Simulation summary

ordered In$_{0.4}$Ga$_{0.6}$As (#44) by LAK → mean electron mass 0.03 electron masses
ordered CsSrP$_{0.5}$As$_{0.5}$ (#99) by rMS-RPBEl → mean electron mass 0.27 electron masses
hemusite (Cu$_{6}$SnMoS$_{8}$) by DFT (PBEsol) → mean electron mass 0.15 electron masses
LaInSe$_{2}$ (#160) by DFT (PBEsol) → mean electron mass 1.54 electron masses
silicon tetrafluoride (#15) by HSE06+D3 → mean electron mass 0.64 electron masses
zinc-blende cadmium selenide, biaxially strained by +1.6% in the (110) plane by hybrid DFT (HSE06) → mean electron mass 0.11 electron masses [measured: CdSe (F-43m): electron mass = 0.119 m_e (film, doped, 10.5 nm, 4.2 K, cyclotron resonance)]
Sr2BiI (R-3m) by hybrid DFT (HSE06) → mean electron mass 0.19 electron masses
ordered Cs$_{0.5}$Rb$_{0.5}$O (#15) by DFT (LDA) → mean electron mass 0.88 electron masses